| formula | space group | case | functional | remark | volume per atom [Å³ per atom] | measured |
|---|---|---|---|---|---|---|
| MgZn5O6 | Cm | - | rigid-ion Morse (force field) | - | 11.7 | - |
| C3 Nb3 Ta1 | R3m, rhombohedral | (0001) in-plane biaxial strain of +0.5% | DFT-PBE | - | 12.6 | - |
| wurtzite ZnO | - | uniaxially strained by +1.6% along [1-100] | r²SCAN+D3(BJ)-ATM | - | 11.8 | unstrained ZnO (P63mc): volume = 11.90 Å³/atom (293 K, diffraction) |
| Cd1 S3 Zn2 | P3m1, trigonal | - | DFT (LDA) | - | 20.4 | - |
| HAlO2 | Pmn21 | at 10 GPa | DFT-PBE | - | 6.9 | HAlO2 (Pmn21) at ambient pressure: volume = 7.05 Å³/atom (diffraction) |
| Ga4 Na1 | I4/mmm, tetragonal | uniaxially strained by +0.5% along [001] | AM05 | - | 19.9 | unstrained Ga4 Na1 (I4/mmm): volume = 19.96 Å³/atom (diffraction) |
| α-cristobalite-like CO2 | P41212, tetragonal | uniaxially strained by +1% along [001] | DFT-PBE | - | 7.9 | unstrained CO2 (Pa-3): volume = 14.82 Å³/atom (150 K, diffraction) |
| P1 Sb1 Zn3 | Pmm2, orthorhombic | - | DFT-PBEsol | - | 20.6 | - |
| C1 Ga2 S1 | P3m1, trigonal | (10-10) in-plane biaxial strain of +1.2% | DFT-PBEsol | doubtful | 16.6 | - |
| Pb2BiTaO6 | Fm-3m | - | DFT-r2SCAN | - | 15.4 | - |
| Ga1 Ta1 | Cmmm, orthorhombic | uniaxially strained by +1.5% along [010] | rSCAN | - | 16.5 | - |
| B3 N2 P1 | Cm, monoclinic | uniaxially strained by +2.4% along [010] | MACE-MPA-0+D3(BJ) (machine-learned potential) | doubtful: it relaxed to a cell whose proportions differ from the given one's by over 8% | 7.6 | - |
| C1 N1 Ru2 Ti4 | P-3m1, trigonal | - | SevenNet-0 (machine-learned potential) | - | 12.9 | - |
| B1 In4 P3 Sb2 | Cm, monoclinic | - | DFT-PBEsol | - | 25.0 | - |
| Ca2 S1 Se1 | P-6m2, hexagonal | - | PBE+D3(BJ) | - | 29.3 | - |
| In2 Se1 | I4/mmm, tetragonal | - | SevenNet-l3i5 (machine-learned potential) | doubtful: it relaxed to a cell whose proportions differ from the given one's by over 8% | 34.7 | - |
| C2 Hf1 Ta1 | R-3m, rhombohedral | - | SevenNet-0 (machine-learned potential) | - | 11.8 | - |
| Hf1 O6 Pb2 Zr1 | Fm-3m, cubic | - | SevenNet-0 (machine-learned potential) | - | 14.6 | - |
| MgZnO2 | Pmn21 | - | PET-MAD-S 1.6 (machine-learned potential) | - | 11.8 | - |
| Zr6AlSiC4 | P-6m2 | - | PET-OMat-S (machine-learned potential) | - | 15.6 | - |
| Au1 Ge1 Lu1 | P63mc, hexagonal | uniaxially strained by +1.5% along [11-20] | PET-OMat-S (machine-learned potential) | - | 20.4 | unstrained Au1 Ge1 Lu1 (P63mc): volume = 19.68 Å³/atom (diffraction) |
| HfTi3O8 | Cmmm | +3% biaxial strain in the (100) plane | SevenNet-l3i5+D3(BJ) (machine-learned potential) | - | 11.5 | - |
| Ni1 Si2 Ti1 | P4/mmm, tetragonal | uniaxially strained by +0.8% along [001] | DFT-PBE | - | 12.9 | - |
| YAH (YAlO3) | - | - | DFT-PBEsol | - | 11.7 | volume = 12.34 Å³/atom (diffraction) |